We ran PBE+D3(BJ) on hexagonal MoWS4 (P-6m2) (+2% [11-20] uniaxial strain, lateral dimensions fixed) and found that its hole effective mass (harmonic mean over directions) is 0.643 m_e, its E_strain is 4.751 meV/atom and its longitudinal stress in uniaxial tension (+) or compression (−) is 4.491 GPa.
When tetragonal Al2NP (P-4m2) (Pm chemical order, 67% hetero-pairs) is calculated with PET-OMat-S (machine-learned potential), the relative energy E_rel (reference: R3m ordering) is -65.71 meV/atom.
We ran PBEsol+D3(BJ) on orthorhombic LaSO (Cmce) (+1.5% [100] uniaxial strain, lateral dimensions fixed) and found that its electron effective mass is 0.64 m_e.
When trigonal PbSi5C5Sn (P3m1) is calculated with rSCAN (remark: doubtful: it includes the strain energy of another functional's geometry), the ΔE_f is 0.17 eV per atom.
When tetragonal In2PAs (P-4m2) ((001) biaxial strain, ε = +2.25%) is calculated with PBE+D3, the lowest optical phonon frequency at Γ (imaginary shown as negative) is 53.08 1/cm.
When Sr2SeSO2 (Cc) (+1% biaxial strain in the (001) plane) is calculated with PBEsol, the a-axis length is 15.23 Å, the lattice constant b is 8.341 Å, the c-axis lattice parameter is 9.736 Å, the density ρ is 4.166 g/cm^3, the nearest-neighbor distance averaged over all atoms is 2.021 Å and the shortest S nearest-neighbour distance is 1.707 Å.
When trigonal GeBi2Sb2Te7 (P3m1) is calculated with rVV10 (remark: doubtful: the gap is so narrow that the bands may be inverted), the electron effective mass is 0.11 m_e.
We ran GW (G0W0 from PBE) on 4H-SiC (P6_3mc) ((0001) biaxial strain, ε = -2.4%) and found that its calculated bandgap is 2.87 eV. In the lab, unstrained SiC (4H, P63mc) shows a band gap of 3.26 eV (300 K).
When hexagonal La2O3 (P-3m1) (+2% axial strain in the [1-100] direction) is calculated with r2SCAN+D3(BJ)-ATM, the calculated lowest direct band-gap energy E_dir is 4.351 eV. When La2O3 (C-form, Ia-3) is measured, the optical gap is 5.6 eV (film, onset of strong absorption, UV absorption edge).
We ran r2SCAN on tetragonal HfTiSr2O6 (I4/m) (remark: doubtful) and found that its electron effective mass is 0.82 m_e.
When NiAuSn6Bi2 (C2) is calculated with PBEsol, the density of states within about 0.2 eV of the Fermi energy is 0.468 states/eV per atom.
We ran PBE on monoclinic TaScSb2Cl2 (P2/m) and found that its density of states within about 0.2 eV of the Fermi energy is 0.488 states/eV per atom.
We ran PBEsol on Mn2Ti Laves phase and found that its volume per atom is 12.2 A^3/atom. When Mn2Ti (P63/mmc) is measured, the volume is 13.38 Å³/atom (diffraction).
We ran GFN1-xTB (tight binding) on GaAl2As3 (I-4m2) (-1% uniaxial strain along [001]) and found that its lowest optical phonon frequency at Γ (imaginary shown as negative) is 59.75 1/cm.
When monoclinic Li4SiGeO6 (Cm) (+1.2% axial strain in the [001] direction) is calculated with PBEsol, the electron effective mass is 0.57 m_e.
When Chevrel phase CaMo6S8 (+1.6% [0001] uniaxial strain, lateral dimensions fixed) is calculated with revTPSS (remark: doubtful), the density of states within about 0.4 eV of the Fermi energy is 0.456 states/eV per atom.